Computed values

G0W0 from PBE run on zinc-blende BeSe (#216), based on the r2SCAN crystal structure finished: calculated electronic band gap = 4.08 eV [experiment: band gap 4.0 eV]
mTASK run on molybdite (MoO₃), lattice parameters and atomic positions from r2SCAN+rVV10 finished: calculated electronic band gap = 2.80 eV [experiment: band gap 3.2 eV (orthorhombic alpha-MoO3)]
r2SCAN0 run on zinc-blende CuCl (#216) finished: calculated electronic band gap = 3.35 eV [experiment: band gap 3.4 eV]
B3LYP run on 1T-ZrS₂, lattice parameters and atomic positions from r2SCAN+rVV10 (remark: it relaxed far from the starting structure) finished: calculated electronic band gap = 2.09 eV [experiment: band gap 1.68 eV (1T octahedral layered)]
G0W0 from PBE run on KNb₃O₈ (#63), based on the r2SCAN crystal structure finished: calculated electronic band gap = 4.50 eV [experiment: band gap 3.7 eV (powder)]
G0W0 from r2SCAN run on ZnTe (F-43m), on the r2SCAN+rVV10 structure finished: calculated electronic band gap = 2.62 eV [experiment: band gap 2.26 eV]
revPBE+D3 run on Rb2TeI6 (Fm-3m) finished: calculated electronic band gap = 1.19 eV [experiment: Rb2TeI6 (P4/mnc): optical gap 1.46 eV (300 K, diffuse reflectance)]
rVV10 run on HgSb₄S₈ (#15) finished: calculated electronic band gap = 0.94 eV [experiment: band gap 1.6 eV (295 K, p-type)]
HSE06+D3 run on SbAs (#160) finished: calculated electronic band gap = 0.00 eV [experiment: band gap 0 eV (metallic, no gap)]
HSE06 run on Ba₂YInTe₅ (#36) finished: calculated electronic band gap = 1.47 eV [experiment: band gap 1.36 eV (powder, diffuse reflectance)]
HSE06, corrected for spin-orbit coupling run on tetragonal CsPb2Br5 (I4/mcm) finished: calculated electronic band gap = 3.35 eV [experiment: optical gap 3.4 eV (tetragonal layered, single crystal, UV-vis absorption)]
r2SCAN-L run on wurtzite CdS (P63mc) finished: calculated electronic band gap = 1.41 eV [experiment: band gap 2.5 eV (wurtzite)]